With HLE17, we obtain for Sn2PtSe5S in Cm a calculated Eg of 1.1 eV.

With r2SCAN, we obtain for Nb2Mn3Al in P63/mmc a calculated Eg of 0.0 eV.

Calculations on LaZn2GaGe in Imm2 with r2SCAN yield a calculated Eg of 0.0 eV.

With HSE03, we obtain for CaBi2O4 in C2/m a calculated Eg of 2.8 eV.

With HSE06, we obtain for the Co2Ni (001) surface in I41/amd (d_slab = 10.3 Å) a calculated Eg of 0.0 eV.

Calculations on the Mg2In7 (0001) surface in P-31m (d_slab = 14.4 Å) with HSEsol yield a calculated Eg of 0.0 eV.

With HSEsol+SOC, we obtain for Cd2Zn3S3Se2 in Imm2 a calculated Eg of 1.9 eV.

In experiments on bulk BaCrO4 (Pnma), the optical gap is 2.63 eV (at an unstated temperature). With GW (G₀W₀@r2SCAN), we obtain for the (100) surface of BaCrO4 in I41/amd (3.9 Å film) a calculated Eg of 7.0 eV.

With HSE06, we obtain for LaCuO3 in P21/c a calculated Eg of 2.7 eV.

With PBEsol, we obtain for Fe7Pt6 in R-3m a calculated Eg of 0.0 eV.

When bulk Nb3In (Pm-3n) is measured, the band gap is 0 eV (a metal, no gap). Calculations on the Nb3In (110) surface in P4/mmm (d_slab = 9.6 Å) with HSE06 yield a calculated Eg of 0.0 eV.

Calculations on the (10-10) surface of Y3MnAl3Ge2 in P-62m (6.0 Å film) with HSE06 (remark: not the ground state) yield a calculated Eg of 0.0 eV.

With HSE06, we obtain for ScAuAg in P4/mmm a calculated Eg of 0.0 eV.

With HSE06, we obtain for a thin (100)-oriented layer of YCo2BGe (around 7 Å in thickness, indices relative to the ordered structure's axes, outermost Co exchanged for Cu) a calculated Eg of 0.0 eV.

With HSE12+SOC, we obtain for La3Al3Si in Imm2 a calculated Eg of 0.0 eV.

With HSE06, we obtain for Sr2Pb4O4Br3Cl in P1 a calculated Eg of 3.4 eV.

With r2SCAN, we obtain for the (10-10) surface of Cs3Cl2Br in P-3m1 (12.8 Å film) a calculated Eg of 4.1 eV.

Calculations on a thin (111)-oriented layer of Mn3Sb (thickness of about 9 Å, with substitution of the outermost Mn by Rh) with HSE06 yield a calculated Eg of 0.0 eV.

Calculations on the NiAg2Cu4 (100) surface in I4mm (d_slab = 5.5 Å) with HSE06 yield a calculated Eg of 0.0 eV.

Calculations on an isolated sheet of AlSiTe in R-3m (2L) with HSE06 yield a calculated Eg of 1.8 eV.

In experiments on bulk TaAl (phase not stated), the band gap is 0 eV (metallic, no gap). Calculations on the TaAl (101) surface in I41/amd (d_slab = 10.7 Å) with optB88-vdW yield a calculated Eg of 0.0 eV.

Calculations on Zn3Cd3S4Se2 in P1 with sX-LDA yield a calculated Eg of 1.8 eV.

With GW (G₀W₀@r2SCAN), we obtain for NbVO5 in P-1 a calculated Eg of 3.2 eV.

Calculations on VCr3Rh20 in Fmm2 with PBEsol yield a calculated Eg of 0.0 eV.

Calculations on the Pd5In2Ge (100) surface in Pbam (d_slab = 11.2 Å) with v2-sregTM yield a calculated Eg of 0.0 eV.

As measured, BP (F-43m) has a band gap of 2.0 eV (298 K). Calculations on wurtzite BP with HSE06 yield a calculated Eg of 1.7 eV.

Calculations on the LuPb2 (100) surface in I4/mmm (d_slab = 7.7 Å) with HISS yield a calculated Eg of 0.0 eV.

Calculations on the (010) surface of CdHg3ZnSe5 in Imm2 (8.5 Å film) with HSE06 yield a calculated Eg of 1.6 eV.

Calculations on the YPd2Au8 (100) surface in C2/m (d_slab = 21.6 Å) with WC yield a calculated Eg of 0.0 eV.

Calculations on a thin (100)-oriented layer of PdAuAg (around 9 Å in thickness, indices relative to the ordered structure's axes, outermost Ag exchanged for Cu) with r2SCAN yield a calculated Eg of 0.0 eV.

Calculations on NbPtAg4 in P2/m with HSE06 yield a calculated Eg of 0.0 eV.

With HSE06, we obtain for the Ti2Si (11-20) surface in P63/mmc (d_slab = 8.8 Å) a calculated Eg of 0.0 eV.